At the SevenNet-l3i5+D3(BJ) (machine-learned potential) level, BiTaO4 in Cmc21 (+1.5% uniaxial strain along [100]) shows a total energy per atom referenced to zero strain of 3.252 meV per atom and a uniaxial normal stress (compression negative) of 4.952 GPa.

At the PBE+U level, Mn4HgGaO7 in P63/mmc shows an average volume per atom of 13.7 Å^3/atom.

According to DFT-PBE, Fe₂Co₂PtNi in #99 (under biaxial strain of -2.4% in the (001) plane) has an average volume per atom of 12.0 Å^3/atom.

At the SevenNet-l3i5 (machine-learned potential) level, Pb₅GeS₄Se₂ in #12 shows an incompressibility of 52 GPa.

According to DFT-PBE, ordered In₀.₇₅Ga₀.₂₅P in #8 (under biaxial strain of +0.5% in the (100) plane) has a length of lattice vector a of 15.31 angstrom, a b-axis length of 4.143 angstrom, a lattice parameter c of 7.185 angstrom, a mass density of 4.435 g/cm³, an average nearest-neighbor distance ⟨dNN⟩ of 2.491 angstrom and a distance from indium to the closest atom in its first coordination shell of 2.540 angstrom.

As measured, In0.4Ga0.6As (alloy, F-43m) has a band gap of 0.9 eV (polycrystal, direct, n-type, extrapolated to 0 K, optical absorption). According to TASK, ordered In₀.₄Ga₀.₆As in #44 (under biaxial strain of -2.4% in the (001) plane) has a calculated minimum direct band gap of 1.093 eV.

According to PET-OMat-S (machine-learned potential), Mn₂PtPd₂Ni₃ in #25 (remark: without LO-TO splitting) has a top zone-centre optical mode of 250 cm^-1.

According to PBE0@PBE, ordered GeS₀.₅Se₀.₂₅Te₀.₂₅ in #6 has a calculated band gap of 1.59 eV.

According to DFT (LDA), a freestanding sheet of In₆WSSe₄ (remark: doubtful) has a work function φ of 5.22 eV.

At the rev-vdW-DF2 level, cotunnite-type tin(II) chloride (under biaxial strain of +1.5% in the (100) plane) (remark: doubtful) shows a me* of 1.21 m₀.

At the DFT-PBEsol level, Sb₂O₄Se in #12 (at a pressure of 6 GPa) shows an average volume per atom of 20.2 Å^3/atom.

According to DFT (LDA), TaSi₂ (tantalum disilicide) in #191 (remark: doubtful: it includes the strain energy of another functional's geometry) has an energy relative to the Fddd phase of 470.1 meV per atom.

At the DFT-PBE level, CoNiGeSi in #4 (under biaxial strain of -1.5% in the (010) plane) shows an electronic DOS in a window of about ±0.2 eV centered on the Fermi energy of 0.448 states/eV per atom.

At the DFT (r2SCAN) level, Fe₂PtNi in #25 shows an electronic DOS in a window of about ±0.2 eV centered on the Fermi energy of 0.627 states/eV per atom, an average vF of 4.026 10⁵ m/s, a degree of spin polarisation around EF of -54.62 % and a maximum local spin moment of 3.157 μB.

At the PBE+D3(BJ) level, SnSSe in P-6m2 shows an electronic DOS in a window of about ±0.2 eV centered on the Fermi energy of 0.413 states/eV per atom.

According to SevenNet-l3i5 (machine-learned potential), cubic spinel zinc indate has a lowest zone-centre optic mode frequency (negative when imaginary) of 74.36 cm^-1.

At the LDA (VWN) level, PtSeTe in #156 shows an electronic DOS in a window of about ±0.2 eV centered on the Fermi energy of 0.337 states/eV per atom and an average vF of 5.434 10⁵ m/s.

At the DFT-PBEsol level, a freestanding sheet of HfSnS₂Te₂ (+1.5% in-plane uniaxial strain perpendicular to the shortest lattice vector) shows an electronic DOS in a window of about ±0.2 eV centered on the Fermi energy of 0.255 states/eV per atom and a 2D uniaxial stress σ (positive in tension) of 0.657 N/m.

According to DFT (r2SCAN), Pb₂ZrSnO₆ in #38 (under biaxial strain of -2% in the (100) plane) has a half-trace of the in-plane stress tensor (compression negative) of -6.227 GPa.

At the DFT-PBEsol level, a sheet of Pb3GeSSe2Te (+0.75% uniaxial strain along a shortest lattice vector) (remark: doubtful) shows an IP of 4.66 eV.

According to PET-OMat-S (machine-learned potential), IrPtNiAl₃ in #99 has an elastic tensor component C44 of 99.04 GPa, a Voigt-Reuss-Hill Poisson ratio ν_VRH of 0.337, a longitudinal wave velocity of the polycrystalline aggregate of 5.072 km/s, a S-wave velocity of the polycrystalline material of 2.517 km/s and a Debye temperature ΘD from the average sound velocity of 353.1 K.

In experiments on Sc2O3 (cubic, Ia-3), the density is 3.86 g/cm³ (293 K). At the DFT-PBEsol level, Sc₂O₃ (scandium(III) oxide) in #160 shows a mass density of 3.796 g/cm³, an average nearest-neighbor distance ⟨dNN⟩ of 2.040 angstrom, a length of lattice vector a of 3.385 angstrom, a lattice parameter c of 18.23 angstrom and a mean distance between the Sc site and its first-shell neighbors of 2.103 angstrom.

When PbTe (Fm-3m) is measured, the smallest direct gap is 0.32 eV (rocksalt, 300 K, direct). According to GW (G₀W₀@PBE), B1 lead(II) telluride has a calculated minimum direct band gap of 0.948 eV.

According to DFT (r2SCAN), LaBaAlTiO₆ in #216 has an E_form of -3.52 eV atom⁻¹.

At the PET-OMat-S (machine-learned potential) level, YAlN₂ in #160 shows an elastic tensor component C44 of 23.20 GPa and a Voigt-Reuss-Hill Poisson ratio ν_VRH of 0.349.

At the DFT-PBE level, Tl₂LiInCl₆ in #164 (at a pressure of 4 GPa) shows a ΔV/V0 of -18.25 %.

At the DFT (LDA) level, NbWC₂ in #47 (at a pressure of 3 GPa) shows an average volume per atom of 11.2 Å^3/atom.

According to DFT-PBEsol, In₂GaP₂Sb in #44 (fixed In₂GaAs₂Sb cell) has a lowest zone-centre optic mode frequency (negative when imaginary) of 62.91 cm^-1.

At the MACE-MPA-0+D3(BJ) (machine-learned potential) level, Ge₂CO₆ in #21 shows a lowest zone-centre optic mode frequency (negative when imaginary) of -175.8 cm^-1.

At the vdW-DF-cx level, a freestanding sheet of ordered MoS₀.₅Se₁.₅ (uniaxial strain εxx = +3%, x ∥ shortest lattice vector) (remark: doubtful) shows an EA of 3.97 eV.

When unstrained KLaO2 (R-3m) is measured, a = 3.7, c = 18.71 Å (diffraction). When unstrained KLaO2 (α-NaFeO2 type, R-3m) is measured, the density is 4.68 g/cm³ (powder, directly measured, not X-ray density). At the DFT (LDA) level, KLaO₂ in #166 (under biaxial strain of +1.2% in the (10-10) plane) shows a length of lattice vector a of 3.655 angstrom, a lattice parameter c of 18.35 angstrom, a mass density of 4.882 g/cm³, an average nearest-neighbor distance ⟨dNN⟩ of 2.514 angstrom, a distance from potassium to the closest atom in its first coordination shell of 2.811 angstrom and a longest K bond length in the first coordination shell of 2.843 angstrom.

Experimentally, Ni (Fm-3m) has a saturation moment per atom of 0.605 μB (absolute saturation). According to revPBE, Ni (nickel) has a net magnetization of 0.62 μB/atom.